First-principles data

Calculations on LaSc3O6 [Imm2] (+1% (010) biaxial strain) with r²SCAN yield a theoretical Eg (direct) of 4.097 eV.
Calculations on zinc selenogallate [Fd-3m] (-4.5% strain along the [110] axis, no transverse cell relaxation) with HSE yield a theoretical Eg (direct) of 1.418 eV, an E_strained − E_unstrained of 19.87 meV atom⁻¹ and a uniaxial stress (tension positive) of -6.511 GPa. Experiment gives unstrained ZnGa2Se4 (defective stannite, I-42m) a band gap of 2.44 eV (single crystal, 0 K, temperature-dependent optical absorption).
With HSE, we obtain for CaTa2Sb2O11 [Cm] a theoretical Eg (direct) of 3.757 eV.
Calculations on CaTiCl6 [R-3] with TPSSh yield a theoretical Eg (direct) of 3.109 eV.